{"compound": "tetragonal WNbO5", "space_group": "I4mm", "system": "at 6 GPa", "method": "PET-OMat-S (machine-learned potential)", "mean atomic volume [A^3/atom]": 18.2}
{"compound": "fluorite-type CoSi2", "method": "DFT (PBE)", "electronic density of states near the Fermi level (within about 0.2 eV) [states/eV per atom]": 0.350, "mean carrier speed at the Fermi energy [10⁵ m/s]": 7.389}
{"compound": "orthorhombic CoHfB", "space_group": "Pmma", "method": "DFT (PBE)", "calculated gap between occupied and unoccupied bands at the sampled k-points (may overestimate the band gap, reported as 0 below 0.1 eV) [eV]": 0.00}
{"compound": "tetragonal Cd2SSe", "space_group": "P-4m2", "system": "(001) biaxial strain, ε = -3%", "method": "vdW-DF-cx", "mean atomic volume [A^3/atom]": 26.7}
{"compound": "monoclinic MnTl2O2F", "space_group": "C2/m", "method": "PBE+U", "a [Å]": 6.134, "lattice parameter b [Å]": 3.369, "c lattice constant [Å]": 19.24, "conventional-cell β [degrees]": 91.20}
{"compound": "orthorhombic Zr3HfSi8", "space_group": "C222", "method": "DFT (PBE)", "mean atomic volume [A^3/atom]": 16.5}
{"compound": "trigonal Cd3SeTe2", "space_group": "P3m1", "method": "DFT-LDA", "calculated Eg [eV]": 0.18}
{"compound": "orthorhombic LiHO", "space_group": "Pmc2_1", "method": "PBE+D3(BJ)", "effective mass of electrons [mₑ]": 0.55}
{"compound": "tetragonal CuPtHf2", "space_group": "P4/mmm", "method": "LDA (VWN)", "remark": "doubtful", "electronic density of states near the Fermi level (within about 0.2 eV) [states/eV per atom]": 0.767}
{"compound": "cubic Ni6PtMn", "space_group": "Fm-3m", "system": "(111) biaxial strain, ε = +1.2%", "method": "DFT (PBEsol)", "electronic density of states near the Fermi level (within about 0.2 eV) [states/eV per atom]": 1.189, "spin polarization around the Fermi energy [%]": -44.23, "largest local spin magnetic moment μ_spin [Bohr magnetons]": 3.470, "E_strain [meV per atom]": 4.380, "⟨σ∥⟩ (tension positive) [GPa]": 5.181}
{"compound": "rhombohedral PbGa4Si", "space_group": "R3m", "system": "uniaxial strain ∥ [0001]: +2%, transverse dimensions constant", "method": "TPSS", "electronic density of states near the Fermi level (within about 0.2 eV) [states/eV per atom]": 0.427}
{"compound": "rhombohedral Mg4CdS5", "space_group": "R3m", "method": "PET-OMAD-S (machine-learned potential)", "mean atomic volume [A^3/atom]": 23.0}
{"compound": "tetragonal SnNbPb2O6", "space_group": "P4/mmm", "method": "LAK", "electronic density of states near the Fermi level (within about 0.2 eV) [states/eV per atom]": 0.368}
{"compound": "tetragonal Al3Ru2", "space_group": "I4/mmm", "method": "RPBE", "calculated Eg [eV]": 0.00}
{"compound": "orthorhombic Ge2Si", "space_group": "Imm2", "system": "at 2 GPa", "method": "DFT-LDA", "lowest zone-centre optic mode frequency (negative when imaginary) [cm^-1]": 87.77}
{"compound": "4H-Ge", "space_group": "P6_3/mmc", "method": "DFT-LDA", "mean atomic volume [A^3/atom]": 22.3, "expt.": "Ge (Fd-3m): volume 22.64 Å³/atom (298 K, diffraction)"}
{"compound": "tetragonal MnCuO2", "space_group": "P4/mmm", "system": "at 6 GPa", "method": "PW91", "electronic density of states near the Fermi level (within about 0.4 eV) [states/eV per atom]": 0.424, "largest local spin magnetic moment μ_spin [Bohr magnetons]": 3.949, "expt.": "MnCuO2 (triclinic, magnetically ordered, P-1) at ambient pressure: ordered moment 3.05 μB (powder, for Mn, earlier neutron diffraction)"}
{"compound": "Al3AsP2", "space_group": "P3m1", "method": "DFT-LDA", "heat of formation [eV per atom]": -0.58}
{"compound": "tetragonal AlGa2PAs2", "space_group": "I-4m2", "method": "DFT (PBE)", "direction-averaged hole mass mh (harmonic mean) [mₑ]": 0.158, "G_VRH [GPa]": 43.43, "Hill-averaged Young's modulus [GPa]": 107.4, "single-crystal elastic constant C11 [GPa]": 133.3, "single-crystal elastic constant C12 [GPa]": 22.51}
{"compound": "PtPd3Si4", "space_group": "R3", "system": "on the lattice of PtNi3Si4", "method": "DFT (r2SCAN)", "average distance from each atom to its closest neighbor [Å]": 2.401, "average nearest-neighbor distance at the 13-coordinate Pd site [Å]": 2.631}
{"compound": "hexagonal NiAuCo2As2", "space_group": "P-62m", "method": "DFT (PBE)", "remark": "doubtful: the average over energy may be far from the value at the Fermi level itself, and can even change the other way", "electronic density of states near the Fermi level (within about 0.4 eV) [states/eV per atom]": 0.886}
{"compound": "NbTaMo2", "space_group": "Fm-3m", "system": "-1% biaxial strain in the (001) plane", "method": "SevenNet-0 (machine-learned potential)", "E_strain [meV per atom]": 2.283, "⟨σ∥⟩ (tension positive) [GPa]": -2.124}
{"compound": "rhombohedral InBN2", "space_group": "R3m", "method": "SCAN", "direction-averaged hole mass mh (harmonic mean) [mₑ]": 0.351}
{"compound": "In2Al3N5", "space_group": "R3m", "system": "+2% biaxial strain in the (0001) plane", "method": "DFT-LDA", "direction-averaged hole mass mh (harmonic mean) [mₑ]": 0.513}
{"compound": "monoclinic AlIn3N4", "space_group": "Pm", "system": "(001) biaxial strain, ε = +3%", "method": "PET-OMAD-S (machine-learned potential)", "E_strain [meV per atom]": 19.00, "⟨σ∥⟩ (tension positive) [GPa]": 7.010}
{"compound": "monoclinic GeO2", "space_group": "C2/c", "system": "(001) biaxial strain, ε = +1.6%", "method": "PET-OMat-S (machine-learned potential)", "E_strain [meV per atom]": 1.987, "⟨σ∥⟩ (tension positive) [GPa]": 1.175}
{"compound": "rhombohedral Al2In3PSb4", "space_group": "R3m", "method": "PET-MAD-S 1.6 (machine-learned potential)", "mean atomic volume [A^3/atom]": 30.7}
{"compound": "orthorhombic CoRh2Si4", "space_group": "Pnma", "method": "DFT (PBE)", "mean atomic volume [A^3/atom]": 13.7}
{"compound": "orthorhombic Al4Co2RhRu", "space_group": "Pmm2", "system": "uniaxial strain ε = +1.5% along [001]", "method": "DFT (PBEsol)", "largest Co–ligand distance in the first coordination shell [Å]": 2.933, "average transverse strain [%]": -0.336}
{"compound": "monoclinic Ga3In2Sb5", "space_group": "C2", "method": "DFT (PBE)", "average nearest-neighbor distance at the 4-coordinate Sb site [Å]": 2.765}
{"compound": "tetragonal Cr2Nb2CN", "space_group": "P4mm", "system": "(001) biaxial strain, ε = -0.75%", "method": "DFT (r2SCAN)", "strain along the (001) plane normal [%]": 0.471}
{"compound": "orthorhombic FeS2", "space_group": "Pnnm", "system": "keeping the FeSe2 lattice", "method": "DFT (r2SCAN)", "average nearest-neighbor distance at the 4-coordinate S site [Å]": 2.384}